r²SCAN gives Cu$_{3}$PSe$_{4}$ [No. 31] (under biaxial strain of -3% in the (001) plane) a lattice parameter a of 7.444 Å, a b lattice parameter of 6.468 Å, a lattice parameter c of 6.500 Å, a D$_{calc}$ of 5.705 g cm⁻³, an average nearest-neighbor distance of 2.289 Å and a shortest Cu–neighbor distance in the first coordination shell of 2.355 Å. As measured, Cu3PSe4 (enargite, orthorhombic, Pmn21) has a = 7.697, b = 6.661, c = 6.381 Å (powder XRD with Rietveld refinement, on the paper's own axes).

r²SCAN gives CrB [Cmcm] a lattice parameter a of 2.904 Å, a b lattice parameter of 7.794 Å, a lattice parameter c of 2.901 Å, a D$_{calc}$ of 6.352 g cm⁻³, an average nearest-neighbor distance of 1.958 Å and a shortest B–neighbor distance in the first coordination shell of 1.770 Å. Experiment gives it a = 2.972, b = 7.865, c = 2.93 Å (powder, X-ray diffraction, on the paper's own axes) and a density of 6.1 g/cm³ (orthorhombic, 298 K).

rev-vdW-DF2 predicts that ClCoF [No. 11] (parallel magnetic moments) has a lattice parameter a of 5.119 Å, a b lattice parameter of 3.324 Å, a lattice parameter c of 5.814 Å, a D$_{calc}$ of 3.968 g cm⁻³ and an average nearest-neighbor distance of 2.122 Å.

r2SCAN+D3(BJ) predicts that HfSTe$_{5}$Zr$_{2}$ [No. 8] (under biaxial strain of +0.5% in the (001) plane) has a lattice parameter a of 15.10 Å, a b lattice parameter of 3.929 Å, a lattice parameter c of 9.556 Å, a D$_{calc}$ of 6.351 g cm⁻³, an average nearest-neighbor distance of 2.770 Å and a shortest Te–neighbor distance in the first coordination shell of 2.865 Å.

r²SCAN gives BaO [No. 186] a lattice parameter a of 4.468 Å, a lattice parameter c of 11.27 Å, a D$_{calc}$ of 5.228 g cm⁻³ and an average nearest-neighbor distance of 2.563 Å. Experimentally, BaO (halite type, Fm-3m) has a density of 6.02 g/cm³.

r²SCAN predicts that Bi$_{2}$N$_{2}$Pb$_{3}$Sr$_{3}$ [No. 164] (at 2 GPa) has a lattice parameter a of 7.049 Å, a lattice parameter c of 12.48 Å, a D$_{calc}$ of 8.228 g cm⁻³, an average nearest-neighbor distance of 2.667 Å, a shortest Sr–neighbor distance in the first coordination shell of 2.501 Å and a longest Sr–X distance (X = first-shell neighbor) of 2.558 Å.

r²SCAN gives Ge$_{2}$NZr$_{6}$ [No. 162] a lattice parameter a of 6.255 Å, a lattice parameter c of 5.443 Å, a D$_{calc}$ of 6.362 g cm⁻³, an average nearest-neighbor distance of 2.414 Å, a shortest N–neighbor distance in the first coordination shell of 2.351 Å and a longest N–X distance (X = first-shell neighbor) of 2.351 Å.

r²SCAN predicts that AlCu$_{3}$Ni [No. 107] (at 7.5 GPa) has a lattice parameter a of 2.901 Å, a lattice parameter c of 13.36 Å, a D$_{calc}$ of 8.162 g cm⁻³, an average nearest-neighbor distance of 2.435 Å, a shortest Cu–neighbor distance in the first coordination shell of 2.426 Å and a longest Cu–X distance (X = first-shell neighbor) of 2.901 Å.

r²SCAN gives Nb$_{11}$Ti [No. 65] (uniaxial strain ε = -2% along [100]) a lattice parameter a of 4.574 Å, a b lattice parameter of 14.19 Å, a lattice parameter c of 6.621 Å, a D$_{calc}$ of 8.268 g cm⁻³, an average nearest-neighbor distance of 2.821 Å and a longest Nb–X distance (X = first-shell neighbor) of 2.920 Å.

PBEsol gives B$_{3}$CCo$_{2}$Gd$_{2}$ [No. 1] a lattice parameter a of 3.761 Å, a b lattice parameter of 3.813 Å, a lattice parameter c of 7.316 Å, a D$_{calc}$ of 7.651 g cm⁻³, an average nearest-neighbor distance of 1.928 Å and a shortest Gd–neighbor distance in the first coordination shell of 2.647 Å.

r²SCAN gives YGaSiGe [P4/mmm] a lattice parameter a of 4.236 Å, a lattice parameter c of 8.463 Å, a D$_{calc}$ of 5.671 g cm⁻³ and an average nearest-neighbor distance of 2.919 Å.

HSE06+D3 predicts that C$_{18}$H$_{12}$N$_{4}$ [No. 2] (at 1 GPa) has a lattice parameter a of 6.298 Å, a b lattice parameter of 7.307 Å, a lattice parameter c of 7.910 Å, a D$_{calc}$ of 1.386 g cm⁻³, an average nearest-neighbor distance of 1.139 Å and a shortest H–neighbor distance in the first coordination shell of 1.080 Å. In the lab, C18H12N4 (P-1) shows a = 6.389, b = 7.608, c = 8.311 Å (single crystal, 295 K, single-crystal X-ray diffraction, on the paper's own axes).

rev-vdW-DF2 predicts that PtS$_{8}$Sn$_{2}$V [No. 10] (uniaxial strain ε = -3.6% along [100]) has a lattice parameter a of 6.002 Å, a b lattice parameter of 3.587 Å, a lattice parameter c of 11.32 Å, a D$_{calc}$ of 5.044 g cm⁻³, an average nearest-neighbor distance of 2.468 Å and a shortest Sn–neighbor distance in the first coordination shell of 2.531 Å.

HSE06 gives BaHfSb2O8 [C2/m] (+0.75% biaxial strain in the (001) plane) a lattice parameter a of 8.944 Å, a b lattice parameter of 5.970 Å, a lattice parameter c of 7.965 Å, a D$_{calc}$ of 5.370 g cm⁻³, an average nearest-neighbor distance of 1.952 Å and a shortest Hf–neighbor distance in the first coordination shell of 2.022 Å.

r²SCAN predicts that CPb$_{2}$Sn [No. 40] (under biaxial strain of +0.5% in the (001) plane) has a lattice parameter a of 3.701 Å, a b lattice parameter of 10.75 Å, a lattice parameter c of 10.64 Å, a D$_{calc}$ of 8.557 g cm⁻³, an average nearest-neighbor distance of 2.225 Å and a shortest Sn–neighbor distance in the first coordination shell of 2.142 Å.

r²SCAN gives CdHg$_{3}$S$_{4}$ [No. 160] (uniaxial strain ε = +2.4% along [1-100]) a lattice parameter a of 4.255 Å, a lattice parameter c of 40.76 Å, a D$_{calc}$ of 6.692 g cm⁻³, an average nearest-neighbor distance of 2.565 Å, a shortest Hg–neighbor distance in the first coordination shell of 2.570 Å and a longest Hg–X distance (X = first-shell neighbor) of 2.580 Å.

HSE06+D3 gives C10H7Br2NO3S [P-1] a lattice parameter a of 4.832 Å, a b lattice parameter of 7.330 Å, a lattice parameter c of 18.14 Å, a D$_{calc}$ of 2.042 g cm⁻³ and an average nearest-neighbor distance of 1.268 Å. Experimentally, it has a = 4.812, b = 7.383, c = 18.444 Å (single crystal, 293.1 K, single-crystal diffraction, on the paper's own axes).

HSE06 gives Cd$_{3}$MgS$_{3}$Se [No. 47] (under biaxial strain of -0.75% in the (100) plane) a lattice parameter a of 3.886 Å, a b lattice parameter of 5.420 Å, a lattice parameter c of 7.669 Å, a D$_{calc}$ of 5.517 g cm⁻³, an average nearest-neighbor distance of 2.697 Å and a shortest S–neighbor distance in the first coordination shell of 2.691 Å.

r²SCAN predicts that AlAu$_{5}$ [No. 123] (under biaxial strain of +0.8% in the (001) plane) has a lattice parameter a of 3.512 Å, a lattice parameter c of 8.415 Å, a D$_{calc}$ of 16.19 g cm⁻³, an average nearest-neighbor distance of 2.740 Å, a shortest Au–neighbor distance in the first coordination shell of 2.676 Å and a longest Au–X distance (X = first-shell neighbor) of 3.512 Å.

PBEsol predicts that CoIrRu [No. 156] (at 4 GPa) has a lattice parameter a of 2.655 Å, a lattice parameter c of 12.37 Å, a D$_{calc}$ of 15.49 g cm⁻³, an average nearest-neighbor distance of 2.544 Å, a shortest Ru–neighbor distance in the first coordination shell of 2.511 Å and a longest Ru–X distance (X = first-shell neighbor) of 2.661 Å.

HSE06 predicts that F$_{6}$PbRbRh [No. 216] (at 2 GPa) has a lattice parameter a of 8.073 Å, a D$_{calc}$ of 6.432 g cm⁻³, an average nearest-neighbor distance of 2.157 Å, a shortest Rh–neighbor distance in the first coordination shell of 1.958 Å, a longest Rh–X distance (X = first-shell neighbor) of 1.958 Å and a volume change of -4.167 %.

r²SCAN gives AlCo$_{2}$Ta$_{2}$ [No. 127] a lattice parameter a of 6.821 Å, a lattice parameter c of 3.059 Å, a D$_{calc}$ of 11.82 g cm⁻³ and an average nearest-neighbor distance of 2.504 Å.

r2SCAN+D3(BJ) predicts that C$_{4}$H$_{5}$N$_{3}$O$_{2}$ [No. 1] (at 1.5 GPa) has a lattice parameter a of 3.634 Å, a b lattice parameter of 5.524 Å, a lattice parameter c of 6.154 Å, a D$_{calc}$ of 1.760 g cm⁻³, an average nearest-neighbor distance of 1.169 Å and a shortest H–neighbor distance in the first coordination shell of 1.078 Å. In the lab, C4H5N3O2 (P1) shows a = 3.898, b = 5.723, c = 6.267 Å (single crystal, 104.8 K, single-crystal X-ray diffraction, on the paper's own axes).

r²SCAN gives Al$_{3}$Ru$_{7}$ [No. 12] a lattice parameter a of 12.53 Å, a b lattice parameter of 4.318 Å, a lattice parameter c of 5.196 Å, a D$_{calc}$ of 9.614 g cm⁻³, an average nearest-neighbor distance of 2.552 Å and a β angle of the conventional unit cell of 104.4 deg.

HSE06 gives BaCu$_{2}$O$_{2}$ [No. 141] (under biaxial strain of +1.5% in the (110) plane) a lattice parameter a of 5.741 Å, a lattice parameter c of 10.21 Å, a D$_{calc}$ of 5.851 g cm⁻³, an average nearest-neighbor distance of 2.011 Å, a shortest O–neighbor distance in the first coordination shell of 1.847 Å and a longest O–X distance (X = first-shell neighbor) of 1.847 Å. In the lab, unstrained BaCu2O2 (I41/amd) shows a = 5.722, c = 10.064 Å (diffraction).

PBEsol gives FeMnNiPt [No. 99] (at 12 GPa) (remark: not the ground state; doubtful: the cell's symmetry or starting geometry may have kept it from a lower structure) a lattice parameter a of 3.022 Å, a lattice parameter c of 5.092 Å, a D$_{calc}$ of 13.02 g cm⁻³, an average nearest-neighbor distance of 2.372 Å, a shortest Ni–neighbor distance in the first coordination shell of 2.408 Å and a longest Ni–X distance (X = first-shell neighbor) of 3.022 Å.

r²SCAN predicts that ScHfN [P-6m2] (at 10 GPa) has a lattice parameter a of 3.104 Å, a lattice parameter c of 10.41 Å, a D$_{calc}$ of 9.084 g cm⁻³ and an average nearest-neighbor distance of 2.334 Å.

r²SCAN gives Pd$_{6}$TaZn [No. 123] (at 3 GPa) a lattice parameter a of 3.902 Å, a lattice parameter c of 7.699 Å, a D$_{calc}$ of 12.53 g cm⁻³, an average nearest-neighbor distance of 2.734 Å, a shortest Zn–neighbor distance in the first coordination shell of 2.754 Å and a longest Zn–X distance (X = first-shell neighbor) of 2.759 Å.

HSE06 gives As$_{2}$Na$_{6}$O$_{12}$Rb$_{3}$Sb [No. 23] a lattice parameter a of 5.839 Å, a b lattice parameter of 7.717 Å, a lattice parameter c of 17.53 Å, a D$_{calc}$ of 3.608 g cm⁻³ and an average nearest-neighbor distance of 2.041 Å.

r²SCAN predicts that O$_{8}$Si$_{2}$SnZr [No. 82] has a lattice parameter a of 4.705 Å, a lattice parameter c of 10.65 Å, a D$_{calc}$ of 5.553 g cm⁻³, an average nearest-neighbor distance of 1.730 Å, a shortest Si–neighbor distance in the first coordination shell of 1.649 Å and a longest Si–X distance (X = first-shell neighbor) of 1.657 Å.

PBEsol gives Sc2AlGaN4 [Pm] (at 5 GPa) a lattice parameter a of 6.131 Å, a b lattice parameter of 3.403 Å, a lattice parameter c of 8.853 Å, a D$_{calc}$ of 4.362 g cm⁻³, an average nearest-neighbor distance of 1.945 Å and a shortest N–neighbor distance in the first coordination shell of 1.880 Å.

r²SCAN gives CuGeZr [No. 139] a lattice parameter a of 3.804 Å, a lattice parameter c of 13.55 Å, a D$_{calc}$ of 7.701 g cm⁻³ and an average nearest-neighbor distance of 2.621 Å.